Computed values

Q: What does golden rule with model ε(q) on k·p from HSE with spin-orbit coupling, exact exchange interpolated by composition give for GaIn3As4 under +1.3% strain?
A: The base-10 logarithm of the direct electron Auger coefficient is -27.21 cm⁶/s and the log₁₀ C_hhe (direct) is -27.62 cm⁶/s.

Q: What does r2SCAN+U give for trigonal BaFeO3 (space group P-3m1)?
A: The maximum local moment m_max is 3.89 μ_B, the μ_0M is 0.00 T and the energy gain of the FM state over the most stable alternative spin configuration is -96.2 meV per magnetic atom.
As measured, BaFeO3 (cubic perovskite, Pm-3m) has a saturation moment per atom of 0.7 μB (powder, in a saturating field, magnetisation).

Q: What does our DFT code (PBEsol) give for Cu: the Cu(111) surface with 1 Cl, 2 Cu and 1 S added, structure de6ef3?
A: The E_rel (start = 0) is -0.75 eV.

Task: estimate the rev-vdW-DF2 (on a learned potential's structures, which DFT didn't relax again where its forces were small, with any size correction from that potential's own relaxations) result for tetragonal lithium metaborate (ion: Li, by: vacancy, directions: 3).
Answer: E_m (Li vacancy, 3D) 0.19 eV

Task: estimate the DFT code (PBEsol) result for TiN: the TiN(001) surface with 3 O added, structure 1fcab8.
Answer: E_rel (start = 0) -3.22 eV

Q: What does VASP (PBE-D3) give for microporous SiO2 (IZA code ATO) at 345 K under a pressure of 1 bar (single-component Xe)?
A: The Q_ads is 36.2 kJ mol⁻¹, the diffusion barrier is 0.641 RT and the log10 of the Henry coefficient in mmol g⁻¹ bar⁻¹ is 1.35.

Task: estimate the DFT-PBE result for the (0001) surface of BaY2Au3Si3 (space group P-6m2) (another cut).
Answer: surface formation energy 0.9 J m⁻²

Q: What does DFT-r2SCAN give for orthorhombic FeAlB (space group Cmcm)?
A: The volume is 10 Å³/atom.

Task: estimate the r2SCAN+rVV10 result for tetragonal AgZn2InS4 (space group I-4).
Answer: formation energy from the elements -0.8 eV/atom

Task: estimate the DFT-r2SCAN result for rhombohedral BaTa2O3(AsO4)2 (space group R32).
Answer: formation energy from the elements -2.4 eV/atom

Q: What does VASP (PBEsol with hybrid band edges) give for GaP grown in a hydrogen ambient (10^−1 bar, 720 °C, anion share 1) with Mg at a doping level of 10^17.6 cm⁻³ and given a post-growth anneal at 550 °C?
A: The log10 of the free hole concentration p in cm⁻³ is 17.12, the E_A − E_V is 0.0392 eV and the thermodynamic supersaturation is 0.471 eV.

Q: What does RPBE give for the monoclinic W4TcP5(3 1 -1) surface (space group C2) (remark: on the W4Tc side of (31−1), nearest to W)?
A: The DFT-RPBE energy of side-by-side N2 dissociation products is -0.66 eV.

Q: What does r2SCAN+rVV10 give for Zr3Bi2H4 (space group I4/mmm)?
A: The net magnetization is 0.0 μB/atom.

Task: estimate the DFT-r2SCAN result for SmRh2B2C (space group I4/mmm).
Answer: formation energy from the elements -0.7 eV/atom

Q: What does B3LYP-D3(BJ) saddle energies with OrbMol vibrations in transition-state theory and a hole-coating simulation give for SiH2(N1CCCC1)2 (100 °C)?
A: The base-10 logarithm of the exposure in Pa·s needed to coat the hole is 4.46 and the log10 of the fractional coverage θ on the less reactive surface is -8.89.

Q: What does r2SCAN+U give for trigonal LaMn2O6 (space group P-31m)?
A: The ρ_calc is 5.21 g/cm^3, the signed distance to the hull of all other phases (positive above) is 57 meV per atom and the density of states at the Fermi level is 0.57 per eV per atom.

Task: estimate the DFT-PBEsol result for Zr3Cu4Si4 (space group Immm).
Answer: net magnetization 0.0 μB/atom

Task: estimate the DFT-r2SCAN result for the rhombohedral ScAlCO(01-15) surface (space group R-3m) (remark: may be polar).
Answer: surface formation energy 2.0 J m⁻²

Q: What does DFT-r2SCAN give for the monoclinic BaCuC(1 1 -1) surface (space group C2/m) (remark: perhaps lowered by a distortion)?
A: The surface formation energy is 0.5 J m⁻².

Task: estimate the DFT-r2SCAN result for triclinic CaCeBi2O6 (space group P-1).
Answer: ρ_calc 6.79 g/cm^3 and cohesive energy per atom 5.11 eV/atom

Q: What does DFT-HSE06 give for Ga2Se2S (space group Cc)?
A: The theoretical lowest direct bandgap is 2.70 eV.

Task: estimate the DFT-r2SCAN result for Si(001) + 2 Br + 1 H − 2 Si (structure 944186).
Answer: E_rel (start = 0) -3.29 eV

Q: What does DFT-HSE06 give for C-face 3C-SiC(111) with a 1:1:1 mixed CCH/H/N termination?
A: The ionization potential is 5.64 eV and the surface electron affinity is 3.41 eV.

Q: What does DFT-PBE give for H3CO–Si(O)(O)–Si(CH2)–F dimers at −1% strain?
A: The E_strain + E_steric is 1.94 eV per dimer and the ionisation energy I is 4.44 eV.